[r2SCAN meta-GGA] orthorhombic K2CrMnAs2 (space group Pccm): density = 3.74 g/cc, cohesive energy = 2.90 eV/atom, DOS at EF = 0.39 per eV per atom
[r2SCAN meta-GGA] tetragonal thulium orthophosphate (space group I4_1/amd): volume per atom = 11.5 A^3/atom; vs experimental value: volume = 11.62 Å³/atom (diffraction)
[r2SCAN+rVV10] SrScO2F (space group Cmcm): density = 4.61 g/cc, cohesive energy = 6.26 eV/atom
[r2SCAN meta-GGA] KUAsS (space group P4/nmm): density = 4.54 g/cc, energy relative to the most stable decomposition products = 231 meV atom⁻¹, cohesive energy = 4.19 eV/atom, DOS at EF = 0.45 per eV per atom
[HSE06+D3] trigonal bismuth oxyselenide (space group P-3m1): theoretical electronic band gap = 2.00 eV
[r2SCAN meta-GGA] rhombohedral KLa2Cu2As3 (space group R-3m): E_form = -1.07 eV/atom
[r2SCAN+U] tetragonal K2U3O10 (space group I4/mmm): E_form = -2.93 eV/atom
[r2SCAN meta-GGA] rhombohedral Hf2HgS (space group R-3m): volume per atom = 19.4 A^3/atom
[r2SCAN meta-GGA] tetragonal LiNi2FeO4 (space group P4/mmm): E_form = -1.50 eV/atom
[r2SCAN meta-GGA] Ti5AuN2 (space group Cmmm): volume per atom = 13.4 A^3/atom
[DD-r2SCANH with spin-orbit coupling] monoclinic Pb2PtI6 (space group C2/m): theoretical electronic band gap = 2.12 eV
[r2SCAN meta-GGA] monoclinic Na2Ti3O6 (space group C2/m) (remark: the magnetic order is undecided): net magnetic moment μ = 0.00 μ_B/atom